Task: estimate the GFN1-xTB (tight binding) result for a freestanding sheet of WSSe (biaxially strained in plane by +1.5%).
Answer: lowest ω_opt(Γ) (< 0 if imaginary) 209.1 cm^-1

Q: What does r2SCAN meta-GGA give for FeSi-type osmium monosilicide (P213, No. 198)?
A: The calculated E_gap is 0.62 eV.
When it is measured, the band gap is 0.34 eV (direct).

Q: What does SCAN give for tetragonal ReTlS4 (I41/amd, No. 141)?
A: The conduction-band effective mass is 0.67 mₑ.

Task: estimate the DFT (PBEsol) result for orthorhombic ordered HfSn0.5Si0.5O4 (Imm2, No. 44).
Answer: density ρ 7.827 g/cm³, avg. NN distance rNN 1.908 Å, lattice parameter along the a axis 6.542 Å, b lattice parameter 6.641 Å, unit-cell edge length c 6.170 Å and mean bond length between the Hf site and its 6 nearest neighbours 2.066 Å

Task: estimate the rev-vdW-DF2 result for trigonal GeBi4Te7 (P-3m1, No. 164) (under uniaxial strain of -1% in the [0001] direction).
Answer: lattice parameter along the a axis 4.397 Å, unit-cell edge length c 23.81 Å, density ρ 7.505 g/cm³, avg. NN distance rNN 3.077 Å, shortest bond length from Ge to its first coordination sphere 3.019 Å and first-shell Ge bond distance (max.) 3.019 Å
Measurements on unstrained GeBi4Te7 (P-3m1) find a = 4.348, c = 23.92 Å. Measurements on unstrained GeBi4Te7 (hexagonal, P-3m1) find a density of 7.61 g/cm³.

Q: What does DFT (PBEsol) give for VNbS4 (Cmmm)?
A: The electronic density of states near the Fermi level (within about 0.2 eV) is 0.645 states/eV per atom.

Task: estimate the DFT (PBEsol) result for rock salt zirconium mononitride.
Answer: lattice parameter along the a axis 4.555 Å, density ρ 7.398 g/cm³ and avg. NN distance rNN 2.277 Å
Measurements on it find a = 4.567 Å (NaCl type) and a density of 7.34 g/cm³ (rock-salt (B1), theoretical density from lattice constant).

Task: estimate the DFT (PBE) result for cubic indium(III) fluoride (InF3) (Pm-3m, No. 221) (-2% isotropic strain within the (110) plane).
Answer: volume per atom 18.0 Å³ per atom
Measurements on unstrained InF3 (R-3c) find a volume of 15.19 Å³/atom (diffraction).

Q: What does CHGNet 0.3.0 (machine-learned potential) give for rhombohedral elemental antimony (remark: doubtful: it relaxed to a cell whose proportions differ from the given one's by over 8%)?
A: The maximum phonon frequency at Γ (simulation cell) is 65.40 cm^-1.

Task: estimate the DFT-LDA result for monoclinic ordered W0.25Mo0.75Se2 (Pm, No. 6).
Answer: volume per atom 20.0 Å³ per atom

Q: What does B3LYP give for orthorhombic ordered Zr0.25Hf0.75O2 (Cmmm, No. 65) (keeping the ZrTi3O8 lattice)?
A: The calculated E_gap is 6.13 eV.

Task: estimate the DFT (PBE) result for rhombohedral ZnAg (R-3m, No. 166).
Answer: density ρ 8.768 g/cm³, avg. NN distance rNN 2.810 Å, lattice parameter along the a axis 2.896 Å, unit-cell edge length c 13.55 Å and closest interatomic contact involving silver 2.810 Å

Task: estimate the RPBE+D3 result for cubic Sr3NCl3 (Pm-3m, No. 221).
Answer: calculated smallest valence-to-conduction band gap at the same k-point 1.481 eV

Q: What does r2SCAN meta-GGA give for tetragonal ordered PbCd1.5Zn0.5Se3 (P4/mmm, No. 123) (under 2 GPa pressure)?
A: The electronic density of states near the Fermi level (within about 0.4 eV) is 0.114 states/eV per atom.

Task: estimate the DFT (PBEsol) result for monoclinic ordered InAl0.5Ga0.5O3 (Cm, No. 8).
Answer: calculated smallest valence-to-conduction band gap at the same k-point 1.847 eV

Q: What does SevenNet-l3i5 (machine-learned potential) give for rhombohedral HfNiO3 (R3c, No. 161)?
A: The arithmetic mean of the Voigt and Reuss shear moduli is 71.06 GPa, the Hill Young's modulus EH is 187.8 GPa, the Poisson's ratio νH in the Hill approximation is 0.322, the polycrystalline longitudinal sound velocity is 5.710 km s⁻¹, the speed of sound (shear waves, polycrystal) is 2.928 km s⁻¹ and the Debye temperature from elastic wave velocities is 433.5 K.

Q: What does DFT (PBE) give for tetragonal HfBa2Te4 (I4/mmm, No. 139)?
A: The compression modulus is 39 GPa.

Q: What does DFT (PBE) give for tetragonal TiLaO2Te (P4/mmm, No. 123)?
A: The calculated E_gap is 0.00 eV.

Q: What does optB88-vdW give for monoclinic ordered Hf0.4Zr0.6N (C2/m, No. 12) (+2.4% biaxial (010) strain at constant perpendicular cell length)?
A: The electronic density of states near the Fermi level (within about 0.2 eV) is 0.333 states/eV per atom.

Task: estimate the PBE+D3(BJ) result for monoclinic BiSbTe3 (Cm, No. 8).
Answer: lattice parameter along the a axis 15.37 Å, b lattice parameter 4.278 Å, unit-cell edge length c 9.683 Å, density ρ 7.462 g/cm³, avg. NN distance rNN 2.943 Å and angle between the a and c axes of the conventional cell 94.12 degrees

Task: estimate the DFT (PBE) result for SbFeO3 (R3m).
Answer: magnetic moment 0.00 Bohr magnetons per atom

Task: estimate the DFT (PBE) result for orthorhombic zirconium oxide (ZrO2) (Pca21, No. 29) (under uniaxial strain of +0.8% in the [001] direction) (remark: without LO-TO splitting).
Answer: top zone-centre optical mode 697 cm^-1
Experimentally, unstrained ZrO2 (monoclinic, P21/c) has a highest zone-centre phonon of 753 cm⁻¹ (powder, Raman spectroscopy).

Task: estimate the PET-OMAD-S (machine-learned potential) result for monoclinic NiFe3P4 (Pm, No. 6) (under uniaxial strain of +3% in the [100] direction).
Answer: volume per atom 11.3 Å³ per atom

Task: estimate the DFT (PBE) result for cubic double perovskite Sr2CdWO6 (Fm-3m) (at 2 GPa).
Answer: conduction-band effective mass 2.09 mₑ